Calculated properties

## La2ZrS5 (Pnma)
PBE results
lattice parameter a: 11.581 angstrom
cell parameter along the b axis: 8.227 angstrom
lattice parameter c: 7.441 angstrom
experiment: a = 11.478, b = 8.201, c = 7.38 Å (100 K, diffraction, on the paper's own axes)

## orthorhombic BaSn2S5 (Pccn)
r2SCAN results
lattice parameter a: 6.712 angstrom
cell parameter along the b axis: 10.766 angstrom
lattice parameter c: 11.604 angstrom
experiment: a = 6.674, b = 10.607, c = 11.394 Å (293 K, diffraction, on the paper's own axes)

## marcasite-type osmium diantimonide
vdW-DF2 results
lattice parameter a: 6.159 angstrom
cell parameter along the b axis: 6.982 angstrom
lattice parameter c: 3.412 angstrom
experiment: a = 5.912, b = 6.653, c = 3.196 Å (diffraction, on the paper's own axes)

## chalcopyrite cadmium germanium arsenide (I-42d)
PBEsol results
lattice parameter a: 5.950 angstrom
lattice parameter c: 11.293 angstrom
experiment: a = 5.942 Å (chalcopyrite, X-ray diffraction)

## monoclinic CuF2 (P21/c)
r2SCAN+D3 results
lattice parameter a: 3.314 angstrom
cell parameter along the b axis: 4.513 angstrom
lattice parameter c: 5.294 angstrom
interaxial angle β: 120.73 °
experiment: a = 3.294, b = 4.568, c = 5.358 Å (4.2 K, neutron powder diffraction, on the paper's own axes)

## demicheleite-(Cl) (bismuth sulfochloride)
r2SCAN results
lattice parameter a: 7.937 angstrom
cell parameter along the b axis: 4.012 angstrom
lattice parameter c: 10.180 angstrom
experiment: a = 7.751, b = 3.995, c = 9.992 Å (diffraction, on the paper's own axes)

## α-bismuth selenide
BLYP results
remark: it relaxed far from the starting structure
lattice parameter a: 4.293 angstrom
lattice parameter c: 45.512 angstrom
experiment: a = 4.14, c = 28.7 Å (tetradymite, 298 K)

## hexagonal BiTeCl (bismuth tellurochloride) (P6_3mc)
MS2 results
lattice parameter a: 4.239 angstrom
lattice parameter c: 13.251 angstrom
experiment: a = 4.241 Å

## hexagonal BaV6O11 (P6_3/mmc)
RPBE results
lattice parameter a: 5.877 angstrom
lattice parameter c: 13.477 angstrom

## Heusler Ni2VGa
rVV10 results
lattice parameter a: 5.830 angstrom
experiment: a = 5.806 Å (diffraction)

## pyrite-type manganese diselenide
HSEsol results
lattice parameter a: 6.367 angstrom
experiment: a = 6.42 Å (pyrite)

## rhombohedral boron carbide
r2SCAN results
lattice parameter a: 5.634 angstrom
lattice parameter c: 12.077 angstrom
experiment: a = 5.6, c = 12.12 Å

## cotunnite-type SrH2 (Pnma)
revPBE+D3 results
lattice parameter a: 6.247 angstrom
cell parameter along the b axis: 3.813 angstrom
lattice parameter c: 7.215 angstrom
experiment: a = 6.382, b = 3.874, c = 7.322 Å (powder X-ray diffraction, on the paper's own axes)

## willemite-type zinc germanate
r2SCAN results
lattice parameter a: 14.273 angstrom
lattice parameter c: 9.529 angstrom
experiment: a = 14.233, c = 9.526 Å (undoped, XRD Rietveld refinement)

## rhombohedral CrF3 (chromium(III) fluoride) (R-3c)
revTPSS results
lattice parameter a: 5.070 angstrom
lattice parameter c: 13.249 angstrom
experiment: a = 4.98, c = 13.22 Å (trigonal)

## monoclinic Ba2V4Te3O18 (C2/c)
r2SCAN results
lattice parameter a: 19.878 angstrom
cell parameter along the b axis: 5.671 angstrom
lattice parameter c: 14.826 angstrom
interaxial angle β: 99.14 °